{"compound": "anti-K2NiF4-type Ca₄Bi₂O", "method": "HSE06", "calculated band gap [eV]": 1.5}
{"compound": "MoH₃F₃", "space_group": "R3m", "system": "at 4 GPa", "method": "HSE06+D3", "unit-cell edge length a [angstrom]": 6.378, "c-axis length [angstrom]": 4.747, "mass density [g cm⁻³]": 4.646, "mean nearest-neighbour (NN) spacing [angstrom]": 1.763, "min. F–1NN distance [angstrom]": 2.067, "longest F bond length in the first coordination shell [angstrom]": 2.209}
{"compound": "Zr₃CrIn₂C₂", "space_group": "P3m1", "method": "r2SCAN", "mass density [g cm⁻³]": 6.992, "mean nearest-neighbour (NN) spacing [angstrom]": 2.435, "unit-cell edge length a [angstrom]": 3.299, "c-axis length [angstrom]": 14.59, "average of the 3 shortest interatomic distances from the Cr site [angstrom]": 2.093}
{"compound": "V₂Mn₄GeSi", "space_group": "P4/mmm", "method": "HSE06", "remark": "without LO-TO splitting", "highest-frequency Γ mode without LO–TO splitting [1/cm]": 386}
{"compound": "VTaSe₄", "space_group": "P2/c", "method": "PBEsol", "mass density [g cm⁻³]": 7.550, "mean nearest-neighbour (NN) spacing [angstrom]": 2.445, "unit-cell edge length a [angstrom]": 5.642, "lattice constant b [angstrom]": 7.160, "c-axis length [angstrom]": 5.965, "angle between the a and c axes of the conventional cell [deg]": 90.71}
{"compound": "ScPt₆Ag", "space_group": "P4/mmm", "system": "+0.8% biaxial strain in the (001) plane", "method": "r2SCAN", "strain perpendicular to the (001) plane [%]": -0.926}
{"compound": "In2Al2B3N7", "space_group": "Imm2", "method": "r2SCAN+rVV10", "hole effective mass (harmonic mean over directions) [mₑ]": 0.729}
{"compound": "SiS2", "space_group": "Pa-3", "experiment": "SiS2 (I-42d): volume = 21.34 Å³/atom (diffraction)", "method": "PET-OMat-S+D3(BJ) (machine-learned potential)", "mean atomic volume [Å3/atom]": 15}